1. HfZrO4 (Cmmm), -1.6% uniaxial strain along [001]: DFT-PBEsol lattice constant a 6.864 Å, lattice constant b 6.878 Å, lattice constant c 3.169 Å, density 7.408 g/cm³, mean distance to the nearest neighbour 2.076 Å, shortest distance from O to its first shell of neighbours 2.071 Å
2. PbGe5C2 (P3m1): DFT (LDA) density of states within about 0.4 eV of the Fermi level 0.199 states/eV per atom
3. tetragonal ordered CdTe0.5Se0.5 (P-4m2), under biaxial strain of -4.5% in the (001) plane: mBJ calculated smallest direct gap 1.454 eV
4. orthorhombic Cs4InVP4 (cesium indium vanadium phosphide) (I222): MACE-MPA-0 (machine-learned potential) shear modulus (Hill average) 6.76 GPa, Young's modulus (Hill average) 18.43 GPa, Poisson's ratio (Hill average) 0.363, longitudinal speed of sound in a polycrystal 2.848 km/s, transverse speed of sound in a polycrystal 1.320 km/s, elastic Debye temperature 135.1 K
5. monoclinic BGa7N8 (Pm): GFN1-xTB (tight binding) (remark: without LO-TO splitting) highest zone-center phonon 703 cm-1
6. trigonal CuGaOS (P3m1): PBE+U density of states within about 0.2 eV of the Fermi level 0.296 states/eV per atom, mean Fermi velocity 3.642 10⁵ m/s
7. monoclinic ordered WS1.25Se0.75 (Cm), Cm ordering, 40% unlike pairs: GLLB-SC calculated smallest direct gap 1.879 eV
8. tetragonal SrCaRu2O6 (strontium calcium ruthenium oxide) (I-42m), pressurized to 12 GPa: DFT-PBEsol density of states within about 0.2 eV of the Fermi level 0.651 states/eV per atom, spin polarisation near the Fermi level -14.63 %, largest spin moment on one atom 0.666 μB
9. orthorhombic AsIn3NP (Imm2): PBEsol+D3(BJ) formation energy -0.03 eV/atom
10. α-germanium telluride (R3m), pressurized to 1.5 GPa: DFT-r2SCAN (remark: without LO-TO splitting) highest zone-center phonon 150 cm-1 [lab value: GeTe (rhombohedral ferroelectric, R3m) at ambient pressure: highest zone-centre phonon 127 cm⁻¹ (Raman scattering)]
11. rhombohedral ordered InP0.5Sb0.5 (R3m), -1.2% uniaxial deformation along [1-100]: DFT-PBE volume 31.1 Å³/atom
12. hexagonal SbSe4V (P-6m2), -0.5% uniaxial deformation along [11-20]: PBE+D3(BJ) lattice constant a 3.464 Å, lattice constant c 12.87 Å, density 6.086 g/cm³, mean distance to the nearest neighbour 2.651 Å, shortest distance from Sb to its first shell of neighbours 2.774 Å, longest distance from Sb to its first shell of neighbours 2.776 Å